Computed values

Task: estimate the r²SCAN+rVV10 result for CaSnSeS (space group Pmm2).
Answer: K<sub>0</sub> 49 GPa

Task: estimate the r²SCAN+rVV10 result for RbCuPaTe<sub>3</sub> (space group Cmcm).
Answer: total magnetic moment per atom 0.00 Bohr magnetons per atom

Task: estimate the DFT (r2SCAN) result for CaAg<sub>3</sub>In<sub>2</sub> (space group Cmcm).
Answer: reflectance at a wavelength of 450 nm 69 %, reflectance at a wavelength of 550 nm 72 %, reflectance at a wavelength of 633 nm 72 % and reflectance at a wavelength of 650 nm 71 %

Q: What does r²SCAN+rVV10 give for Cs<sub>4</sub>TlCa<sub>3</sub>Br<sub>12</sub> (space group Im-3m)?
A: The DOS-weighted average of E − E<sub>VBM</sub> over occupied Br 4p states is -2.31 eV.

Task: estimate the GW (G₀W₀@r²SCAN) result for CdZn<sub>7</sub>Se<sub>8</sub> (space group F-43m).
Answer: theoretical band gap 2.47 eV

Task: estimate the r²SCAN+rVV10 result for PtAuBi<sub>4</sub> (space group P2<sub>1</sub>/c).
Answer: ρλ along the worst axis 18.4 ×10⁻¹⁶ Ω m²

Experiment gives Y2Ti2O7 (Fd-3m) a density of 5.03 g/cm³ and a bulk modulus of 170.7 GPa (single crystal, resonant ultrasound spectroscopy).
Q: What does DFT (r2SCAN) give for pyrochlore Y2Ti2O7 (space group Fd-3m)?
A: The shear modulus μ is 111 GPa, the Young modulus is 281 GPa, the negative ratio of transverse to axial strain is 0.27, the volumetric mass density is 4.98 g cm⁻³, the inverse volume compressibility is 204 GPa and the elastic anisotropy (universal index) is 0.02.

Q: What does DFT (r2SCAN) give for Zr4TiSiSb2 (space group I4/mcm)?
A: The λ<sub>dip</sub> (reflectance) is 440 nm and the reflectivity at the dip is 39 %.

Task: estimate the hybrid DFT (HSE06) result for Li<sub>2</sub>BeBr<sub>4</sub> (space group I-42m).
Answer: theoretical minimum vertical gap between the valence and conduction bands 6.25 eV, theoretical E<sub>g</sub> (with SOC) 6.13 eV and theoretical direct band gap with SOC 6.13 eV

Task: estimate the DFT (r2SCAN) result for CeCoSi (space group P4/nmm).
Answer: volume per atom 18.6 Å^3/atom

Task: estimate the DFT (r2SCAN) result for V12Ga3As (space group Pmmm).
Answer: ΔE<sub>f</sub> -0.30 eV/atom

Q: What does DFT (r2SCAN) give for Y<sub>2</sub>NiAuAl<sub>4</sub> (space group Amm2)?
A: The unscreened Drude ħω_p is 3.56 eV, the lowest of the three principal unscreened plasma energies is 2.59 eV, the lowest plasmon energy is 14.70 eV, the −Re(ε)/Im(ε) at a wavelength of 633 nm is 0.03, the total solar absorptance of an opaque surface is 45 % and the light transmittance τ<sub>v</sub> of a 10 nm layer is 21 %.